We ran DD-r²SCANH with spin-orbit coupling on orthorhombic GeS [Pnma] (based on the r²SCAN-rVV10 crystal structure) and found that its calculated bandgap is 1.74 eV. In the lab, it shows a band gap of 1.77 eV (298 K).

When A-type Pr2O3 (structure from r2SCAN relaxation) is calculated with r²SCAN0 (remark: 4f levels left out), the calculated direct gap E_g^dir is 6.56 eV.

When lacunar spinel GaV4Se8 [F-43m] (structure from r2SCAN relaxation) is calculated with mTASK, the calculated bandgap is 0.00 eV. As measured, it has a band gap of 0.17 eV (cubic lacunar spinel, single crystal, 300 K, infrared reflectivity).

When α-Y is calculated with MS2, the bulk modulus B is 42 GPa. Experiment gives it a bulk modulus of 40.7 GPa.

When cubic BaF2 [Fm-3m] is calculated with BEEF-vdW, the rigidity modulus μ of the isotropic aggregate is 22.8 GPa, the isotropic modulus of elasticity E is 59.2 GPa, the effective isotropic Poisson ratio is 0.298, the elastic constant C11 is 81.7 GPa, the elastic constant C12 is 32.3 GPa and the elastic constant C13 is 32.3 GPa. As measured, BaF2 (Fm-3m) has a shear modulus of 25.1 GPa (frankdicksonite, 298 K), a Young's modulus of 66.03 GPa (surface modulus of uncoated optical substrate), a Poisson's ratio of 0.31 (fluorite), a C11 of 89.1 GPa (single crystal, 300 K, adiabatic) and a C12 of 40.02 GPa (fluorite, single crystal, 300 K, ultrasonic).

When Zr2SnC MAX phase is calculated with HSE06+D3, the elastic constant C33 is 273 GPa, the elastic constant C44 is 116 GPa and the elastic constant C66 is 101 GPa.

We ran vdW-DF3-opt2 on β-NiAl and found that its rigidity modulus μ of the isotropic aggregate is 74.2 GPa, its isotropic modulus of elasticity E is 194 GPa, its effective isotropic Poisson ratio is 0.306, its elastic constant C11 is 216 GPa, its elastic constant C12 is 142 GPa and its elastic constant C13 is 142 GPa. In experiments on it, the shear modulus is 71.5 GPa (polycrystal, 295 K), the Young's modulus is 190 GPa, the Poisson's ratio is 0.313 (polycrystal, 295 K), the C11 is 199 GPa and the C12 is 135.4 GPa (single crystal).

We ran r²SCANh on Zn3P2S8 [P-4n2] and found that its calculated direct gap E_g^dir is 3.42 eV. Experiment gives it a band gap of 3.12 eV (optical).

We ran SCAN on CaI2 [P-3m1] and found that its formation enthalpy is -1.81 eV atom⁻¹. Measurements on it find a formation enthalpy of -533.5 kJ/mol, or -1.843 eV/atom (single crystal, 298 K).

When calciotantite (CaTa4O11) is calculated with B3LYP, the static k value is 41.9. As measured, it has a static permittivity of 52.3 (along c, LCR meter).

We ran G0W0 from HSE06 on SbSBr [Pnma] (based on the r²SCAN-rVV10 crystal structure) and found that its calculated direct gap E_g^dir is 2.99 eV. Experimentally, SbSBr (Pnma) has a band gap of 2.2 eV (single crystal, photoconductivity spectrum).

We ran optB86b-vdW on Gd3Ga5O12 [Ia-3d] (remark: in its own antiferromagnetic order) and found that its net magnetization is 0.00 μB/atom.

We ran HSE06+D3 on tetragonal Mo5Si3 and found that its cell length a is 9.494 Å and its unit-cell parameter c is 4.796 Å. In experiments on Mo5Si3 (I4/mcm), a = 9.642, c = 4.905 Å (W5Si3 type).

When TiAl3-type VPt3 is calculated with BEEF-vdW, the cell length a is 3.908 Å and the unit-cell parameter c is 7.982 Å. In experiments on VPt3 (I4/mmm), a = 3.86 Å (TiAl3 type (DO22)).

When B33 ZrNi is calculated with revPBE+D3, the cell length a is 3.222 Å, the lattice constant b is 9.837 Å and the unit-cell parameter c is 4.037 Å. As measured, it has a = 3.268, b = 9.937, c = 4.101 Å (diffraction, on the paper's own axes).

When HoPO4 [I4_1/amd] is calculated with r²SCAN+rVV10 (remark: the highest polar mode's), the TO phonon frequency at Γ is 1066 cm-1.